Simulation summary

Within r2SCAN, Ga2O3 (Pbcn) is found to have a volume of 9.4 Å³ per atom. When Ga2O3 (C2/m) is measured, the volume is 10.44 Å³/atom (273 K, diffraction).